Computed values

crystal  symmetry  system  observed  functional  remark  lowest direct E_g^QP (G0W0 from r2SCAN) [eV]  r2SCAN-based G0W0 direct–fundamental gap difference [eV]
NaBiHf2O6  Imm2  -  -  G₀W₀@r²SCAN  -  5.06  0.34
Cd4Te2SeS  I-4  -  -  G₀W₀@r²SCAN  -  1.69  0.00
scandium oxysulphide  P6_3/mmc  start: r²SCAN  -  G₀W₀@r²SCAN  -  4.34  0.46
SrBiO3  P2_1/c  -  -  G₀W₀@r²SCAN  -  2.40  0.87
PbSnTe2  R-3m  start: r²SCAN  -  G₀W₀@r²SCAN  -  0.75  0.00
monoclinic gallium sesquioxide  -  -  smallest direct gap 4.9 eV (β, ARPES)  G₀W₀@r²SCAN  -  4.92  0.08
holmium gallium garnet (HoGG)  -  -  -  G₀W₀@r²SCAN  4f levels left out  6.04  0.00
TlYS2  R-3m  -  -  G₀W₀@r²SCAN  -  3.89  1.34
AgZn3GaS5  P1  -  -  G₀W₀@r²SCAN  -  3.10  0.00
Tl2HgSiTe4  I-42m  -  -  G₀W₀@r²SCAN  -  1.30  0.20
cubic lutetium sesquioxide  -  -  band gap 5.5 eV  G₀W₀@r²SCAN  -  5.91  0.00
orthorhombic perovskite TbRhO3  -  -  -  G₀W₀@r²SCAN  4f levels left out  2.07  0.00
double perovskite Ba2LuNbO6  -  -  -  G₀W₀@r²SCAN  -  4.93  0.00
wurtzite lithium chloride  -  start: r²SCAN  LiCl (rock salt, Fm-3m): band gap 9.4 eV (mostly low-temperature values)  G₀W₀@r²SCAN  -  9.38  0.00
Li2S2O7  Pnma  -  -  G₀W₀@r²SCAN  -  10.02  0.00
wurtz-stannite Ag2CdSiS4  -  -  band gap 2.56 eV (powder, diffuse reflectance)  G₀W₀@r²SCAN  -  2.38  0.00